DFT results

formula, space group, system, method, result, experiment
Be3HgS3Se, No. 160, +1% uniaxial strain along [11-20], HSE06, calculated min. direct gap 2.250 eV, -
InAl3PSb3, R3m, -, CAM-B3LYP+SOC, calculated min. direct gap 3.646 eV, -
chalcopyrite GaCuTe2, No. 122, +3% uniaxial strain along [100], HISS+SOC, calculated min. direct gap 1.479 eV; energy relative to the unstrained structure 3.968 meV per atom; longitudinal stress in uniaxial tension (+) or compression (−) 1.586 GPa, "unstrained GaCuTe2 (chalcopyrite, I-42d): band gap 1.23 eV"
Ti2Sc2O7, No. 12, on the lattice of Sc2Si2O7, GW (G0W0@PBE), calculated min. direct gap 5.825 eV, -
TiSiO4, No. 82, +3% biaxial strain in the (001) plane, HSE12s, calculated min. direct gap 6.211 eV, -
Ag2CdZrS4, I-42m, -, MN15-L, calculated min. direct gap 2.042 eV, -
orthorhombic tridymite (SiO2), No. 20, +0.8% uniaxial strain along [100], HSE06, calculated min. direct gap 7.380 eV; energy relative to the unstrained structure 0.184 meV per atom; longitudinal stress in uniaxial tension (+) or compression (−) 0.462 GPa, "unstrained SiO2 (P42/mnm): optical gap 8.75 eV (single crystal, 290 K, optical absorption threshold)"
1T-SnSe2, -, +2.25% uniaxial strain along [1-100], QSGW, calculated min. direct gap 1.883 eV, "unstrained SnSe2 (CdI2 type (C6), P-3m1): smallest direct gap 1.62 eV (direct transition, optical absorption)"
rock-salt RaSe, No. 225, -, HISS+SOC, calculated min. direct gap 3.123 eV, -
LiCdPTe4, I-4, -2.4% uniaxial strain along [110], r²SCAN+rVV10, calculated min. direct gap 1.312 eV, -
2H-WSe2, -, +3% biaxial strain in the (0001) plane, GW (G0W0@HSE06), calculated min. direct gap 1.683 eV, "unstrained WSe2 (2H, P63/mmc): smallest direct gap 1.71 eV (77 K, A exciton transition energy, exciton binding not added)"
OsNbAs, No. 216, -, HSE12, calculated min. direct gap 2.474 eV; isotropic shear modulus μ (Hill approximation) 90.49 GPa; Young's modulus (Voigt–Reuss–Hill average) 240.2 GPa; elastic stiffness coefficient c11 331.2 GPa; elastic stiffness coefficient c12 181.9 GPa; elastic stiffness coefficient c44 102.9 GPa, -
Cd5HgS2Te4, No. 156, -, HSE06, calculated min. direct gap 0.776 eV, -
rutile-type ZrO2, No. 136, +2% biaxial strain in the (001) plane, PBEsol, calculated min. direct gap 3.534 eV, "unstrained ZrO2 (monoclinic, P21/c): smallest direct gap 5.3 eV (electron energy loss spectroscopy)"
GeSi3, Pmma, "+2% uniaxial strain along [100], other dimensions held", HSE06, calculated min. direct gap 1.006 eV, -
AlB2PAs2, Imm2, +1% uniaxial strain along [010], optB86b-vdW, calculated min. direct gap 1.218 eV, -